Calculated properties

- As2Se5 (Fdd2): r2SCAN and r2SCAN+rVV10 refractive indices for light polarised (along a) 2.651, refractive indices for light polarised (along b) 2.465, refractive indices for light polarised (along c) 2.455; vs experiment: As2Se5 (amorphous, glass): refractive index = 2.653 (at 5000 nm)
- PtOF2 (Pca21): r2SCAN and r2SCAN+rVV10 refractive indices for light polarised (along a) 2.557, refractive indices for light polarised (along b) 1.980, refractive indices for light polarised (along c) 2.537
- AlSiAsS (P3m1): r2SCAN and r2SCAN+rVV10 refractive indices for light polarised (across c) 2.836, refractive indices for light polarised (along c) 2.268
- Ga2Zn2O5 (R3m): r²SCAN refractive indices for light polarised (across c) 2.016, refractive indices for light polarised (along c) 2.008
- struvite-type RbMgPO4·6H2O: r²SCAN refractive indices for light polarised (along a) 1.504, refractive indices for light polarised (along b) 1.507, refractive indices for light polarised (along c) 1.506
- Mg3TeSe2 (Cc): r2SCAN and r2SCAN+rVV10 refractive indices for light polarised (at θ = 55° from z and φ = 0° from x) 2.130, refractive indices for light polarised (along b) 2.131, refractive indices for light polarised (at θ = 35° from z and φ = 180° from x) 2.133
- GaYBa2S5 (Cmc21): r²SCAN refractive indices for light polarised (along a) 2.328, refractive indices for light polarised (along b) 2.230, refractive indices for light polarised (along c) 2.226
- DyAl3B4O12 (R32): r²SCAN refractive indices for light polarised (across c) 1.780, refractive indices for light polarised (along c) 1.707
- TiSrO3 (P4mm): r²SCAN refractive indices for light polarised (across c) 2.364, refractive indices for light polarised (along c) 2.327; vs experiment: TiSrO3 (Pm-3m): refractive index = 2.49 (average index, visible), refractive index = 2.3853 (at 640 nm)
- Se (C2221): r2SCAN and r2SCAN+rVV10 refractive indices for light polarised (along a) 2.758, refractive indices for light polarised (along b) 2.535, refractive indices for light polarised (along c) 3.108; vs experiment: Se (P3121): refractive index = 2.79 (single crystal, at 1060 nm, in the basal plane, 293 K); Se (trigonal, class 32, P3121): refractive index = 3.41 (single crystal, at 10600 nm, along c)
- ZnAg2GeS4 (Pmn21): r²SCAN refractive indices for light polarised (along a) 2.450, refractive indices for light polarised (along b) 2.529, refractive indices for light polarised (along c) 2.560
- Ga2MgGeN4 (I-42m): r²SCAN refractive indices for light polarised (across c) 2.254, refractive indices for light polarised (along c) 2.287
- GaTaO4 (Pnc2): r²SCAN refractive indices for light polarised (along a) 2.178, refractive indices for light polarised (along b) 2.212, refractive indices for light polarised (along c) 2.116
- AlGaTe2 (P-6m2): r2SCAN and r2SCAN+rVV10 refractive indices for light polarised (across c) 2.916, refractive indices for light polarised (along c) 2.524
- AlBiO3 (P4mm): r²SCAN refractive indices for light polarised (across c) 2.386, refractive indices for light polarised (along c) 2.074
- GeP2Se6 (R3): r²SCAN refractive indices for light polarised (across c) 3.355, refractive indices for light polarised (along c) 2.633
- SrSi7N10 (Pc): r²SCAN refractive indices for light polarised (at θ = 34° from z and φ = 0° from x) 1.978, refractive indices for light polarised (along b) 1.980, refractive indices for light polarised (at θ = 56° from z and φ = 180° from x) 1.996
- Al4Sc2Sr6O15 (C2): r²SCAN refractive indices for light polarised (at θ = 22° from z and φ = 0° from x) 1.834, refractive indices for light polarised (along b) 1.834, refractive indices for light polarised (at θ = 68° from z and φ = 180° from x) 1.847
- SnBi2SrO6 (R3): r²SCAN refractive indices for light polarised (across c) 2.277, refractive indices for light polarised (along c) 2.206
- PtSiS (Pca21): r²SCAN refractive indices for light polarised (along a) 3.686, refractive indices for light polarised (along b) 3.691, refractive indices for light polarised (along c) 3.677
- α-GaPO4 (P3121): r²SCAN refractive indices for light polarised (across c) 1.607, refractive indices for light polarised (along c) 1.626; vs experiment: refractive index = 1.599 (single crystal, in the basal plane), refractive index = 1.611 (single crystal, along c)
- MgBa2As2 (Cmc21): r²SCAN refractive indices for light polarised (along a) 2.850, refractive indices for light polarised (along b) 2.773, refractive indices for light polarised (along c) 2.873
- AlInCa2O5 (Cmc21): r²SCAN refractive indices for light polarised (along a) 1.924, refractive indices for light polarised (along b) 1.909, refractive indices for light polarised (along c) 1.868
- Al2Se3 (Cc): r2SCAN and r2SCAN+rVV10 refractive indices for light polarised (at θ = 59° from z and φ = 0° from x) 2.334, refractive indices for light polarised (along b) 2.335, refractive indices for light polarised (at θ = 31° from z and φ = 180° from x) 2.367